{"compound": "TaAl₂", "space_group": "Fm3̄m, no. 225", "method": "GGA-PBE", "atomic volume [Å³ per atom]": 20.5}
{"compound": "Mn2PCl", "space_group": "Cm", "method": "GGA-PBEsol", "atomic volume [Å³ per atom]": 14.4}
{"compound": "BaPbSn2O6", "space_group": "P4/mmm", "method": "GGA-PBE", "atomic volume [Å³ per atom]": 14.3}
{"compound": "4H-metallic silver", "space_group": "P6₃/mmc, no. 194", "lab value": "volume 18.04 Å³/atom (diffraction)", "method": "GGA-PBE", "atomic volume [Å³ per atom]": 17.8}
{"compound": "MgCd₂S₃", "space_group": "P6₃mc, no. 186", "system": "pressure: 1.5 GPa", "method": "SevenNet-l3i5 (machine-learned potential)", "atomic volume [Å³ per atom]": 24.5}
{"compound": "WMo", "space_group": "R3̄m, no. 166", "method": "PET-OMAD-S (machine-learned potential)", "atomic volume [Å³ per atom]": 15.9}
{"compound": "Ba2BiTaO6", "space_group": "C2/m", "method": "GGA-PBE", "atomic volume [Å³ per atom]": 16.2}
{"compound": "HfMoN₂", "space_group": "Imm2, no. 44", "system": "-1.5% uniaxial deformation along [100]", "method": "GGA-PBE", "atomic volume [Å³ per atom]": 10.9}